Computed values

MgAl3 (Cmmm, no. 65) (under biaxial strain of +3% in the (001) plane, other dimensions fixed) was studied in MACE-MPA-0 (machine-learned potential) (remark: without LO-TO splitting), where its highest zone-center phonon equals 252 cm⁻¹.

A two-dimensional structure of InTe was studied in PET-OMAD-S (machine-learned potential) (remark: without LO-TO splitting), where its highest zone-center phonon equals 200 cm⁻¹.

Within PBEsol, RuIrGeSi (P4mm, no. 99) (ε_biax = -0.5% in the (001) plane) (remark: without LO-TO splitting) is found to have a highest zone-center phonon of 398 cm⁻¹.

Within EAM (force field), NiAg3 (P4/mmm, no. 123) (ε_[110] = -1%, uniaxial) (remark: without LO-TO splitting) is found to have a highest zone-center phonon of 207 cm⁻¹.

ordered Sn0.5Si0.5O2 (Cmmm, no. 65) (under biaxial strain of -4.5% in the (100) plane, other dimensions fixed) was studied in PBEsol (remark: without LO-TO splitting), where its highest zone-center phonon equals 959 cm⁻¹.

Within PET-OMAD-S+D3(BJ) (machine-learned potential), Cs2HF (R-3m, no. 166) (remark: without LO-TO splitting) is found to have a highest zone-center phonon of 661 cm⁻¹.

h-MgO (P63/mmc, no. 194) (ε_biax = -0.8% in the (11-20) plane) was studied in PET-OMat-S (machine-learned potential) (remark: without LO-TO splitting), where its highest zone-center phonon equals 536 cm⁻¹. When unstrained MgO (rocksalt, Fm-3m) is measured, the highest zone-centre phonon is 396 cm⁻¹ (single crystal, 300 K, infrared spectroscopic ellipsometry).

Within r²SCAN, calcite-type CrBO3 (remark: without LO-TO splitting) is found to have a highest zone-center phonon of 1247 cm⁻¹.